We ran PBEsol+DMFT on Co2Si [Fm-3m] and found that its long-time d-shell moment in the paramagnet (maximum over sites) is 0.252 μ_B, its largest instantaneous d-shell moment m_inst is 1.378 μ_B and its quasiparticle mass enhancement is 1.510.

We ran vdW-DF2 on Nb3MoCN2 [Immm] and found that its DOS within ~0.2 eV of E_F is 0.443 states/eV per atom.

When ScRuCo2C [P4/mmm] (-1% biaxial strain in the (001) plane) is calculated with DFT-PBEsol, the lowest zone-centre optic mode frequency (negative when imaginary) is 143.9 cm⁻¹.

We ran DFT-r2SCAN on CaPbF6 [Fm-3m] (at 4 GPa) and found that its theoretical E_g is 4.88 eV.

We ran vdW-DF3-opt2 on AgAlS2 [P3m1] (+3.38% shear strain between [0001] and [11-20]) and found that its E_strained − E_unstrained is 1.260 meV atom⁻¹ and its shearing stress is 0.731 GPa.

We ran DFT-HSE06 on intermetallic Mn2FeIn [P4/mmm] (remark: doubtful: this method may have relaxed the cell to another structure than the given one) and found that its bulk elastic modulus is 82 GPa.

As measured, Zn2GeO4 (R-3) has a volume of 13.41 Å³/atom (diffraction). We ran r2SCAN+rVV10 on zinc germanate [Imma] and found that its mean atomic volume is 10.3 A^3/atom.

We ran rVV10 on orthorhombic copper germanate (-1.5% uniaxial strain along [010]) (remark: not the ground state) and found that its magnetic moment per atom is 0.20 Bohr magnetons per atom.

When MgGeN2 [I-42d] is calculated with DFT-r2SCAN, the mean atomic volume is 11.7 A^3/atom.

We ran DFT-r2SCAN on intermetallic LaHfCu2 [P4/mmm] (on the lattice of LaHfRh2) and found that its average nearest-neighbor distance is 2.847 Å and its avg. NN distance at the Cu site (13 neighbors) is 3.060 Å.

We ran DFT-PBEsol on the cesium lead fluoride CsPb2F5 [I4/mmm] (-1.6% uniaxial strain along [100]) and found that its lowest zone-centre optic mode frequency (negative when imaginary) is 47.12 cm⁻¹, its direction-averaged optical dielectric constant is 3.359 and its mean long-wavelength refractive index is 1.833.

We ran DFT-r2SCAN on the titanium aluminum niobium oxide TiAlNb2O8 [C222] and found that its average distance between Al and its 6 nearest neighbours is 1.932 Å.

Measurements on unstrained GeO2 (rutile, P42/mnm) find a = 4.39, c = 2.86 Å and a density of 6.28 g/cm³ (298 K). We ran DFT-r2SCAN on argutite (germanium dioxide) (-1% uniaxial strain along [110]) and found that its unit-cell edge length a is 4.386 Å, its length of lattice vector c is 2.880 Å, its density is 6.272 g/cm3, its average nearest-neighbor distance is 1.878 Å, its smallest first-neighbour distance of germanium is 1.875 Å and its maximum first-shell Ge–neighbour separation r_max is 1.904 Å.

In the lab, TiB2 (P6/mmm) shows a volume of 8.59 Å³/atom (diffraction). We ran PET-OMat-S (machine-learned potential) on hexagonal titanium diboride and found that its mean atomic volume is 8.6 A^3/atom.

When lead diselenide [I4/mcm] (+1.5% uniaxial strain along [100]) is calculated with optB88-vdW, the E_strained − E_unstrained is 0.426 meV atom⁻¹ and the uniaxial normal stress (compression negative) is 0.297 GPa.

When the bismuth chromium indium oxide Bi2CrInO6 [R3] is calculated with B3PW91, the magnetic moment per atom is 0.30 Bohr magnetons per atom.